Task: estimate the r²SCAN result for WMo2Si6 (C222, #21) (uniaxial strain ∥ [100]: +2%).
Answer: volume per atom 13.5 Å³ per atom

Q: What does GGA-PBEsol give for ordered Cd0.5Zn0.5Se (P3m1, #156)?
A: The lattice parameter a is 4.126 Å, the c-axis length is 6.838 Å, the density is 5.531 g/cm^3, the avg. NN distance rNN is 2.492 Å and the closest interatomic contact involving cadmium is 2.598 Å.

Q: What does GGA-PBEsol give for Ba2CaMoO6 (Fm-3m, #225)?
A: The heat of formation is -2.79 eV atom⁻¹.

Task: estimate the rVV10 result for ReSn2S6 (P-3m1, #164).
Answer: magnetic moment per atom 0.10 μB/atom

Q: What does GFN1-xTB (tight binding) give for Ga2AlPAs2 (Imm2) (+0.5% biaxial strain in the (001) plane)?
A: The volume per atom is 22.9 Å³ per atom.

Q: What does r²SCAN give for Ca2Au2Pb (P4/mbm, #127) (uniaxial strain ∥ [110]: +2%) (remark: doubtful)?
A: The strain energy Es is 1.950 meV atom⁻¹.

Q: What does GW (G0W0@LDA) give for YSeH (P-6m2, #187) (biaxially strained by +1% in the (0001) plane)?
A: The calculated energy gap is 2.17 eV.

Task: estimate the GGA-PBEsol result for ordered Ge0.5Si0.5O2 (C2221, #20) (+1% biaxial strain in (010), no Poisson relaxation).
Answer: min. optical phonon freq. at Γ (imag. as negative) 55.20 1/cm

Task: estimate the r2SCAN+rVV10+SOC result for ordered Sn0.5Ge0.5C7 (P-42m, #111) (remark: doubtful).
Answer: CBM effective mass 0.43 m₀

Q: What does GGA-PBEsol give for MnVPSb (P3m1) (at 2 GPa)?
A: The lattice parameter a is 3.208 Å, the c-axis length is 6.661 Å, the density is 7.232 g/cm^3 and the avg. NN distance rNN is 2.392 Å.

Q: What does GGA-PBEsol give for CoCu (P-6m2, #187)?
A: The heat of formation is 0.16 eV atom⁻¹.

Q: What does r2SCAN+D3(BJ) give for inverse perovskite Ba3PbO (Pm-3m, #221) (biaxially strained by -0.8% in the (001) plane)?
A: The strain energy Es is 1.337 meV atom⁻¹ and the direction-averaged in-plane stress σip (positive for tension) is -0.707 GPa.

Q: What does GGA-PBE give for Ni3Cu3Al2 (R-3m) (on the lattice of Ni3Cu3Sn2)?
A: The density of states within about 0.2 eV of the Fermi energy is 0.587 states/eV per atom.

Task: estimate the GGA-PBE result for Sc2TaNbO8 (P2, #3).
Answer: CBM effective mass 2.06 m₀

Task: estimate the GGA-PBEsol result for rock-salt LiBr (Fm-3m, #225).
Answer: Hill-averaged shear modulus GH 19.03 GPa, E_VRH 46.82 GPa, elastic stiffness constant C11 52.69 GPa, elastic stiffness constant C12 16.98 GPa and elastic stiffness constant C44 19.86 GPa
Experiment gives it a shear modulus of 15.02 GPa (NaCl structure, polycrystal, 298 K, Voigt-Reuss-Hill average of single-crystal constants, from single-crystal elastic constants), a Young's modulus of 37.67 GPa (NaCl structure, polycrystal, 298 K, Voigt-Reuss-Hill average of single-crystal constants, from single-crystal elastic constants), a C11 of 39.4 GPa (300 K), a C12 of 18.7 GPa (300 K) and a C44 of 19.1 GPa (single crystal, 298 K).

Q: What does PET-OMat-S (machine-learned potential) give for Ti3V3GeSi2 (P-62m, #189)?
A: The heat of formation is -0.55 eV atom⁻¹.

Q: What does GGA-PBE give for NiSi (Pmmn, #59) (uniaxial strain ∥ [010]: +2.4%)?
A: The density of states within about 0.2 eV of the Fermi energy is 0.289 states/eV per atom, the average electron speed at the Fermi level is 5.701 10⁵ m/s, the strain energy Es is 1.191 meV atom⁻¹ and the tension-positive uniaxial stress is 1.663 GPa.

Q: What does HSE06@PBE give for Li2FCl (P4/mmm, #123)?
A: The calculated smallest valence-to-conduction band gap at the same k-point is 7.871 eV.

Task: estimate the r²SCAN result for Ca4GeN4 (P21/c, #14).
Answer: calculated energy gap 1.84 eV

Task: estimate the PBE+U result for AgAu2VO4 (C2/c, #15).
Answer: maximum site-projected spin moment 0.000 μ_B

Q: What does GGA-PBEsol give for Pr2MnTiO6 (Fm-3m) (remark: not the ground state; doubtful)?
A: The magnetic moment per atom is 0.63 μB/atom.

Q: What does GGA-PBEsol give for SnMoS4 (P3m1)?
A: The density of states within about 0.2 eV of the Fermi energy is 0.224 states/eV per atom.

Q: What does WC give for MnFeNi2 (P4/mmm, #123)?
A: The density of states within about 0.2 eV of the Fermi energy is 1.258 states/eV per atom, the average electron speed at the Fermi level is 2.589 10⁵ m/s, the spin polarisation in the vicinity of the Fermi level is 20.16 % and the maximum site-projected spin moment is 2.601 μ_B.

Q: What does revPBE give for AlNbO4 (I41/a, #88)?
A: The hole effective mass mh* harmonically averaged over directions is 1.069 m₀.